First-principles data

1. TiMo3 in #225: PBEsol EPC constant λ 0.342, conduction-electron mean free path at 300 K 9.843 nm
2. C2HgN2S2 in #12, under 0.5 GPa: HSE06+D3 a-axis lattice constant 10.84 Å, cell parameter along the b axis 3.992 Å, unit cell dimension c 6.421 Å, D_calc 3.797 g/cm3, average nearest-neighbour interatomic distance 1.481 Å, shortest center-to-vertex distance in the Hg coordination polyhedron 2.416 Å; vs experimental value: C2HgN2S2 (C2/m): a = 10.878, b = 4.042, c = 6.435 Å (single crystal, single-crystal diffraction, on the paper's own axes); C2HgN2S2 (monoclinic, C2/m) at ambient pressure: density 3.71 g/cm³ (298 K)
3. AlB2PAs2 in Imm2, +3.6% uniaxial strain along [010]: r²SCAN average volume per atom 16.1 Å³/atom
4. Ta2Nb3VC3 in #156: LDA enthalpy of formation -0.55 eV atom⁻¹